Calculated properties

- TaNb₃Mo₃Al (R3), -0.75% equibiaxial strain in (112̄0): DFT-r2SCAN cell volume per atom 16.7 Å³ per atom
- Zr₆CuZn (Pm3̄): DFT-r2SCAN E_f -0.06 eV atom⁻¹
- AuInSe₂ (R3̄m): DFT-HSE06 E_f -0.23 eV atom⁻¹
- Cu₂Ag₃Sn (Cmmm): PET-OMAD-S (machine-learned potential) (remark: doubtful: it relaxed to a cell whose proportions differ from the given one's by over 8%; without LO-TO splitting) maximum zone-center phonon frequency (no LO-TO splitting) 180 1/cm
- PbGe₃ (P4̄m2), +0.5% equibiaxial strain in (110): BLYP density of electronic states g(E) within roughly 0.2 eV on either side of the Fermi level 0.201 states/eV per atom, mean carrier speed at the Fermi energy 5.781 10⁵ m/s, E_strained − E_unstrained 0.286 meV per atom, average in-plane stress (tensile positive) 0.273 GPa
- TiCoGe (P-62m), +1.6% uniaxial strain along [0001]: DFT (LDA) calculated bandgap energy 0.00 eV
- Hg₂ZnSSe₂ (Cmc2₁): DFT-HSE06 calculated bandgap energy 0.78 eV
- TiCr2Co9 (P4/mmm): DFT-r2SCAN density of electronic states g(E) within roughly 0.4 eV on either side of the Fermi level 1.036 states/eV per atom, isotropic shear modulus μ (Hill approximation) 166.0 GPa, polycrystalline Young's modulus (Hill) 413.9 GPa, elastic modulus C11 431.8 GPa, elastic modulus C12 192.9 GPa, elastic modulus C13 193.8 GPa
- NaIn₄I₅ (R3̄m), +3.6% equibiaxial strain in (0001): r2SCAN+rVV10 E_strained − E_unstrained 3.789 meV per atom, average in-plane stress (tensile positive) 0.416 GPa
- LiTaF6 (P42/mcm): SG4 effective mass of electrons 3.75 m0
- layered perovskite Sr₂Nb₂O₇ (Cmc2₁): DFT-r2SCAN lattice parameter along the a axis 3.965 Å, unit-cell parameter b 26.90 Å, c-axis lattice parameter 5.736 Å, calculated density 5.136 g/cc, mean NN distance 2.013 Å, smallest first-neighbour distance of oxygen 1.821 Å [experiment: a = 3.933, b = 26.726, c = 5.683 Å (on the paper's own axes), density 5.206 g/cm³ (from XRD lattice parameters)]
- Sr₂Ca₂AsBiO (I4mm), biaxially strained by +3% in the (110) plane, cell otherwise fixed: DFT-HSE06 strong optical absorption onset E_onset at 10 μm⁻¹ 2.495 eV, reflectivity R(λ = 589 nm) 28.06 %, real part of the complex refractive index at 589 nm 3.240, real part of the complex refractive index at 193 nm 1.270, k at 193 nm 1.787
- In₄GaScAs₆ (Pmm2): rSCAN (remark: doubtful: it includes the strain energy of another functional's geometry) E_f -0.49 eV atom⁻¹
- ZnSb₂Te (R3m): PBEsol+D3 E_f -0.08 eV atom⁻¹
- Ac₄SiGeI₄ (P2/m): rev-vdW-DF2 lattice parameter along the a axis 8.005 Å, unit-cell parameter b 4.630 Å, c-axis lattice parameter 11.29 Å, calculated density 6.191 g/cc, mean NN distance 3.271 Å, conventional-cell β 103.6 deg
- ZrW₂Se₈ (P3̄m1): PET-OMat-S+D3(BJ) (machine-learned potential) (remark: without LO-TO splitting) maximum zone-center phonon frequency (no LO-TO splitting) 333 1/cm
- MnCr₃Ga₄ (P4/mmm): DFT-r2SCAN (remark: doubtful: it includes the strain energy of another functional's geometry) E_f -0.02 eV atom⁻¹
- CaAg₂S₂ (P3̄m1), pressure: 20 GPa: DFT-PBEsol effective mass of electrons 0.20 m0
- Nb₇Ni (R3̄m), under uniaxial strain of +0.5% in the [112̄0] direction: PET-OMat-S (machine-learned potential) cell volume per atom 17.5 Å³ per atom
- Mg₃RuPd₂Pb₃ (P6̄2m): DFT-HSE06 calculated bandgap energy 0.00 eV
- MoMn₃Te₄ (P4̄3m): PBEsol+DMFT maximum long-time d-shell magnetic moment in the paramagnetic phase 3.512 μ_B, largest unscreened (instantaneous) d-shell local moment 3.659 μ_B
- Cd4HgS4Te (Cm), +1.6% biaxial strain in the (001) plane, other dimensions held: DFT-HSE06 mean NN distance 2.608 Å, smallest first-neighbour distance of sulfur 2.575 Å, longest S bond length in the first coordination shell 2.607 Å
- Mn₃Ir (P6₃/mmc), pressure: 2 GPa: SevenNet-l3i5 (machine-learned potential) elastic modulus C44 79.63 GPa, ν (Hill average) 0.401, vL (polycrystal) 5.738 km/s, polycrystalline transverse sound velocity 2.334 km/s, Debye characteristic temperature from elastic data 346.6 K
- LuWO₄ (I4₁/a): PET-MAD-S 1.6 (machine-learned potential) cell volume per atom 12.0 Å³ per atom